formula; space group; system; functional; V/N [Å³/atom]; measured
Ge1 Ni4 Si1; Pmn21; uniaxially strained by -1% along [010]; GGA-PBEsol; 11.0; -
In2AlN3; Cmc21; at 20 GPa; PBEsol+D3(BJ); 12.2; -
CaSrO4; I422; +1.5% uniaxial strain along [001]; CHGNet 0.3.0 (machine-learned potential); 12.7; -
CsCuBr3; C2221; -1.5% biaxial strain in the (010) plane; GGA-PBEsol; 28.9; unstrained CsCuBr3 (C2221): volume 30.98 Å³/atom (diffraction)
N2 Nb1 Ta1; Imm2; (001) in-plane biaxial strain of -1.5%; LDA; 10.2; -
LiCdH2; P4/mmm; at 5 GPa; r2SCAN+D3(BJ); 10.6; -
BaCaRu2O6; I-42m; -; GGA-PBE; 12.6; -
Br2 Cs1 I1 Sn1; Amm2; uniaxially strained by -2% along [001]; PBE+D3(BJ); 42.3; -
TiZr2NbSi4; Pmmm; -; PET-MAD-S 1.6 (machine-learned potential); 16.7; -
Ir5 La1; P6/mmm; -; vdW-DF2; 19.6; volume 17.63 Å³/atom (diffraction)
Al1 Ga3 P3 Sb1; Pmm2; -; PET-OMAD-S (machine-learned potential); 22.1; -
In1 P1 Pt2 Y1; P4/nmm; -; PET-MAD-S 1.6 (machine-learned potential); 19.5; -
Cu1 Se3; P4/mmm; -; LDA; 20.2; -
Mo1 Sn2; P6222; (0001) in-plane biaxial strain of -0.8%; GGA-PBE; 19.7; -
KBiHf2O6; Pmm2; -; MACE-MPA-0 (machine-learned potential); 14.5; -
Pt3 Sb2 Zn3; Pmm2; -; GGA-PBEsol; 16.9; -
Bi1 Co1 Zr1; F-43m; uniaxially strained by +1.5% along [110]; LDA; 19.1; -
Al1 In1 Li2; Fm-3m; -; GGA-PBEsol; 16.8; -
Ge1 Si1; P3m1; uniaxially strained by +1% along [0001]; Tersoff (force field); 21.4; -
Al4 Co1 Cu1 Ni2; Pmmm; uniaxially strained by -1.5% along [001]; GGA-PBEsol; 11.8; -
Co1 Ru1 Si4; R-3m; -; PET-OMat-S (machine-learned potential); 14.0; -
Ti2SiGe; C2/m; -; PET-MAD-S 1.6 (machine-learned potential); 15.2; -
Ba3 Co1 Cr1 O6; R-3c; -; PBE+U; 14.7; -
S2 Sn1 Zn1; R3m; (0001) in-plane biaxial strain of +1.2%; LDA; 23.3; -
K2 Nb1 S6 Ta1; P4/mmm; -; WC; 22.4; -
Ge5 Si3; P3m1; -; GFN1-xTB (tight binding); 23.4; -
N2 Sn1 Sr1; P4/nmm; at a pressure of 20 GPa; PET-MAD-S 1.6 (machine-learned potential); 14.5; -
Cl2 Cu1 Li1; Pmn21; -; GGA-PBEsol; 19.2; -
Fe2 Mo1 O8 W1; P2; (010) in-plane biaxial strain of -0.8%; PET-OMat-S (machine-learned potential); 11.6; -
cubic strontium dichloride; -; (001) in-plane biaxial strain of +2%; CHGNet 0.3.0 (machine-learned potential); 29.7; unstrained SrCl2 (Fm-3m): volume 28.23 Å³/atom (diffraction)
Ca1 H1 Mg1 N1; C2; -; r²SCAN; 13.1; -
BaSrZr2S6; P-6m2; -; PET-MAD-S 1.6 (machine-learned potential); 25.1; -